First-principles data

Within the study of a defect (r2SCAN+rVV10, against HSE06's band edges), B on C's site in GeSi7C8 in P3m1 is found to have a ΔHf of the defect at EF = E_VBM + Eg/2 in its most favorable growth limit of 1.76 eV.
monoclinic Li2Ba2Mg2Al2GeSiN8 in C2, #5 was studied in DFT (r2SCAN), where its D_calc equals 4.42 g/cm3, its energy above the lowest-energy combination of other phases equals 22 meV atom⁻¹ and its atomisation energy per atom equals 4.67 eV atom⁻¹.
Within r2SCAN+rVV10, PbSn7Te8 in R3m is found to have a formation energy per atom of -0.30 eV atom⁻¹.
Within DFT (PBEsol), rhombohedral NaSr6O6F in R-3, #148 is found to have a B0 of 79 GPa.
ZnCrO4 in I-4 was studied in hybrid DFT (HSE06), where its calculated min. direct gap equals 3.86 eV.
monoclinic Mn2FeCoAl4 in C2/m, #12 was studied in DFT (r2SCAN), where its net magnetization equals 0.00 μB/atom.
tetragonal MoO3 in I-42d, #122 was studied in DFT (r2SCAN), where its atomic volume equals 16.9 Å³ per atom. In experiments on MoO3 (Pnma), the volume is 12.69 Å³/atom (diffraction).
monoclinic TlBa2ReO6 in P2_1/c, #14 was studied in DFT (r2SCAN), where its calculated VBM–CBM gap equals 1.81 eV.
tetragonal Be4AsPI2 in I-42m, #121 was studied in r2SCAN+rVV10, where its atomic volume equals 20.0 Å³ per atom.
the monoclinic MgNiSi2O6(110) surface in P2_1/c, #14 was studied in DFT (r2SCAN), where its r2SCAN-calculated energy of nondissociative adsorption of H2 equals -0.24 eV.
The (001) surface of Pd2Be in I4/mmm was studied in RPBE, where its carbon adsorption energy calculated with the RPBE functional equals 2.74 eV, its ΔE_CH3* (RPBE) equals 1.01 eV and its ΔE_C* − ΔE_CH3* from RPBE equals 1.72 eV.
monoclinic RhTi23O48 in Cm, #8 was studied in r2SCAN+U (remark: the magnetic order is undecided), where its net magnetization equals 0.01 μB/atom.
Within r2SCAN+rVV10, monoclinic MgIn2SnN4 in Pc, #7 is found to have an atomic volume of 14.6 Å³ per atom.
Within hybrid DFT (HSE06), orthorhombic Ca4Al6O12(O2) in Fmm2, #42 is found to have an energy above the lowest-energy combination of other phases of 8 meV atom⁻¹.
GdIn13Se21 in R3 was studied in r2SCAN+rVV10, where its calculated VBM–CBM gap equals 1.03 eV.
Within DD-r2SCANH, wadsleyite (Mg2SiO4) in Imma, #74 is found to have a calculated VBM–CBM gap of 8.82 eV. In experiments on Mg2SiO4 (forsterite, Pnma), the band gap is 8.4 eV (single crystal).
Within hybrid DFT (HSE06), tetragonal K2PbHgS4 in I-42m, #121 is found to have a calculated VBM–CBM gap of 2.26 eV.
Gd2LuYSi2O10 in P-1 was studied in DFT (r2SCAN), where its shear modulus G equals 63 GPa and its elastic modulus equals 165 GPa.
triclinic CsZn4Ga5Te3Se3S6 in P1, #1 was studied in hybrid DFT (HSE06), where its calculated VBM–CBM gap equals 3.00 eV.
Within the study of a defect (r2SCAN, along one configuration coordinate), the point defect Ni_{Cu} in chalcopyrite CuAlTe2 is found to have an acceptor emission bandwidth at RT of 0.24 eV and a defect Huang-Rhys factor S of 9.5.
Within DFT (r2SCAN), InZr2N2 in P4/nmm is found to have an atomic volume of 15.4 Å³ per atom.
Hf2N2Po in P-4m2 was studied in DFT (r2SCAN) (remark: another defect is cheaper), where its lowest antisite pair formation energy equals 8.67 eV.
Within r2SCAN+U, orthorhombic HfV2O7 in Pmmn, #59 is found to have a B0 of 75 GPa.
Within DFT (r2SCAN), rhombohedral GeSi in R-3m, #166 is found to have a shear modulus G of 63 GPa and an elastic modulus of 151 GPa.